Crystal & Space group & Theory & Remark & Result & lab value \\
\hline
V2Hg2O7 & C2/m, No. 12 & PBEsol & - & mean electron effective mass 1.15 electron masses & - \\
Ba3Br5Cl & Amm2, No. 38 & optB88-vdW & - & formation energy -2.7 eV per atom & - \\
NbTaGe & Fmmm, No. 69 & HSE06 & - & formation energy -0.4 eV per atom & - \\
Li4SrN2 & I41/amd & PBEsol & - & lattice constant a 3.787 Å; lattice constant c 26.70 Å; density 2.487 g/cm³; mean distance to the nearest neighbour 2.056 Å & a = 3.822, c = 27.042 Å (tetragonal Li4SrN2 type, X-ray diffraction) \\
B1 NaBr & - & GW (G0W0 from PBE) & - & theoretical smallest direct gap 6.835 eV & optical gap = 6.7 eV (lowest absorption peak) \\
YPbSnI7 & Cm, No. 8 & PET-OMAD-S (machine-learned potential) & - & bulk modulus 11 GPa & - \\
BiScBa2O6 & R-3, No. 148 & r²SCAN & doubtful & formation energy -2.7 eV per atom & - \\
tetradymite-type Sb2SeTe2 & - & PBEsol+D3(BJ)-ATM & doubtful: the k-points may have missed a band edge, or a crossing of bands & theoretical band gap 0.3 eV & band gap = 0.34 eV (296 K, optical transmission) \\